At the an optimally tuned hybrid level, orthorhombic Nd2S3 (remark: 4f levels left out) shows a theoretical bandgap energy of 1.69 eV. Experiment gives Nd2S3 (phase not stated) a band gap of 2.7 eV. At the the study of adsorption in HSE06 (starting from r²SCAN+rVV10's structures) level, a (110)-oriented cubic Mg1 Te1 surface (space group F-43m) (slab: large) shows a CO adsorption energy (HSE06) of -0.37 eV. At the G0W0@r²SCAN level, alpha-Ga2O3 shows a theoretical Eg^QP (G₀W₀) of 5.32 eV. When Ga2O3 (R-3c) is measured, the band gap is 5.1 eV (α, corundum). According to r²SCANh, tetragonal Cd3 Sr5 (space group I4/mcm) has a density of 4.03 g/cm3 and a ΔE vs. competing phases of -5 meV atom⁻¹. According to r²SCAN+rVV10, a (110)-oriented chalcopyrite MgSiAs2 surface has a surface energy of 0.85 J m-2. According to PBEsol, a (101)-oriented orthorhombic Cu5 Sb1 Y12 surface (space group Immm) has a surface energy of 1.07 J m-2. According to r2SCAN, the (0001) surface of Pb2SbCl (space group R-3m) has an IP of 4.56 eV. At the HSE06 level, monoclinic Ag1 Ge1 P3 Si1 (space group Cm) shows a theoretical Eg (direct) of 0.41 eV, a density of 4.15 g/cm3 and a ΔE vs. competing phases of 32 meV atom⁻¹. According to r2SCAN, D03 Ta3W (space group Fm-3m) has a total magnetic moment per atom of 0.00 μ_B/atom. At the r2SCAN level, orthorhombic B2 Ni5 O10 Zr1 (space group Pmc21) shows a rigidity modulus of 70 GPa and a Young's modulus (Y) of 184 GPa. At the r2SCAN level, a (001)-oriented tetragonal Ag2 Ba1 Hg2 O4 surface (space group P4/nbm) shows a surface energy of 0.65 J m-2. According to r2SCAN, orthorhombic Gd11 In9 Ni4 (space group Cmmm) (remark: the magnetic order is undecided) has a total magnetic moment per atom of 0.96 μ_B/atom. According to an estimate of Ce³⁺'s light (r²SCAN+U ΔSCF and a learned potential's force constants), orthorhombic Al4 La2 O9 (space group Pbam) (remark: in a strongly distorted host) has an estimated Stokes shift for trivalent cerium of 0.31 eV and an estimated FWHM of each of the two Ce³⁺ emission bands at room temperature of 239 meV. At the r2SCAN level, cubic Ga3 Ru1 Tb1 (space group Pm-3m) shows a density of 8.96 g/cm3, a ΔE vs. competing phases of 10 meV atom⁻¹ and a density of states at the Fermi level of 0.34 per eV per atom. According to r²SCAN+rVV10, the (210) surface of PaScTc2 (space group Fm-3m) has a work function φ of 3.48 eV. At the r2SCAN level, orthorhombic C1 Mo1 Nb1 (space group Fdd2) shows a rigidity modulus of 142 GPa and a Young's modulus (Y) of 364 GPa. According to r2SCAN, orthorhombic La5 Sn2 Te2 (space group Cmce) has a rigidity modulus of 24 GPa and a Young's modulus (Y) of 62 GPa. According to r2SCAN, a (101)-oriented orthorhombic Al2 Ba1 Si2 surface (space group Pnma) has a surface energy of 0.86 J m-2. At the r2SCAN level, monoclinic Al1 Na1 O8 S2 (space group C2/m) shows a density of 2.90 g/cm3, a ΔE vs. competing phases of -5 meV atom⁻¹ and a cohesive energy per atom of 4.76 eV/atom. When it is measured, the density is 2.85 g/cm³ (monoclinic). According to r²SCAN+rVV10, tetragonal Cs3 O8 Ta1 (space group I-42m) has a contribution of {001} to the surface area of the equilibrium crystal shape (ECS) of 4.8 %. At the r²SCAN+rVV10 level, tetragonal Al1 Ga1 Ra1 Se4 (space group P4/nbm) shows a minimum interband spacing to the next-higher band over near-edge electron states of 1.64 eV, an electron effective mass in the lightest direction of 0.25 m0, an electron effective mass in the heaviest direction of 0.43 m0, an energy separation between the CBM and the opposite-spin conduction band edge of 0.00 eV, an interband spacing to the next-higher band at the electron band edge of 1.85 eV and a smallest energy separation to the next band among states near the valence band maximum of 0.00 eV. According to r2SCAN, post-perovskite NaIrO3 has a density of 7.84 g/cm3, a ΔE vs. competing phases of -7 meV atom⁻¹, a cohesive energy per atom of 4.53 eV/atom and a density of states at the Fermi level of 0.47 per eV per atom. At the r²SCAN+rVV10 level, monoclinic Ga2 I8 Sn1 (space group C2/m) (ISPIN = 1) shows an E_f of -0.53 eV/atom. At the r2SCAN level, trigonal Np1 O6 Sc2 (space group P321) (remark: the magnetic order is undecided) shows a maximum magnetic moment on an individual atom of 1.01 Bohr magnetons, a volume magnetization μ0M of 0.10 T and a FM stabilisation energy against the most favourable competing order of 0.0 meV per magnetic atom. At the r2SCAN level, orthorhombic Ba1 Ge1 Se4 Zn1 (space group Ama2) shows a theoretical bandgap energy of 1.91 eV. As measured, it has a band gap of 2.46 eV (powder). According to RPBE, a (100)-oriented cubic Ni4 Sn1 Zr1 surface (space group F-43m) has a DFT-RPBE adsorption energy E_ads of O of -0.59 eV, a RPBE-calculated adsorption energy E_ads for CO of -1.38 eV and an E_ads(O) − E_ads(CO) (RPBE) of 0.79 eV. According to r2SCAN, hexagonal Be3 O4 Sr1 (space group P-62c) has a rigidity modulus of 85 GPa and a Young's modulus (Y) of 214 GPa. According to r2SCAN, monoclinic Ca1 F4 Mg1 (space group C2/c) has a density of 3.18 g/cm3, a ΔE vs. competing phases of 36 meV atom⁻¹ and a cohesive energy per atom of 5.22 eV/atom. According to r²SCAN+rVV10, a neutral N vacancy in Pr4UN5 (space group I4/m) (remark: 4f moments left out) has a M_tot(with vacancy) − M_tot(pristine) of 0.06 Bohr magnetons. At the HSE06 level, tetragonal Be1 Cd3 Se4 (space group I-42m) shows a theoretical bandgap energy of 2.02 eV. At the r²SCAN+rVV10 level, orthorhombic Cd1 Cs2 S2 (space group Ibam) shows a density of 4.29 g/cm3, a ΔE vs. competing phases of -37 meV atom⁻¹ and a cohesive energy per atom of 3.03 eV/atom. According to G0W0 with spin-orbit coupling, paraelectric SbSI (space group Pnma) has a theoretical bandgap energy of 2.26 eV. In experiments on SbSI (Pnma), the optical gap is 1.95 eV (paraelectric, 300 K, optical absorption edge).